Calculated properties

Task: estimate the PBEsol result for Ni2Pd2Cu in Cmcm.
Answer: calculated bandgap energy 0.00 eV

Task: estimate the HSE06 result for CaSiN2 in I-42d.
Answer: calculated bandgap energy 5.40 eV
When CaSiN2 (Pbca) is measured, the optical gap is 4.5 eV (at an unstated temperature, by diffuse reflectance).

Q: What does PBEsol give for the VCo2Ni (0001) surface in R-3m (6.0-Å-thick slab) (remark: doubtful)?
A: The calculated bandgap energy is 0.00 eV.

Q: What does HSE06 give for the Sr2Sn3O8 (110) surface in C2/m (5.6-Å-thick slab)?
A: The calculated bandgap energy is 3.56 eV.

Task: estimate the HISS result for the (001) surface of Pb2O3 in Pnma (5.9 Å film).
Answer: calculated bandgap energy 2.81 eV

Q: What does TASK give for the KRhSe2 (11-20) surface in P-3m1 (9.6-Å-thick slab)?
A: The calculated bandgap energy is 0.62 eV.

Q: What does r2SCAN give for the TiV2NiSi2 (11-20) surface in R-3m (5.5-Å-thick slab) (remark: doubtful)?
A: The calculated bandgap energy is 0.00 eV.

Task: estimate the HSE06 result for Ir3Co in P-6m2.
Answer: calculated bandgap energy 0.00 eV

Task: estimate the MS2 result for CaWO4 in I41/a.
Answer: calculated bandgap energy 4.18 eV

Q: What does HSE12s give for Fe4PtNi in Pmmm?
A: The calculated bandgap energy is 0.00 eV.

Q: What does PBEsol give for the WMo2Ge6 (010) surface in Immm (16.4-Å-thick slab)?
A: The calculated bandgap energy is 0.00 eV.

Task: estimate the HSE06 result for the LaBrI2 (001) surface in P2_1/m (22.5-Å-thick slab).
Answer: calculated bandgap energy 3.60 eV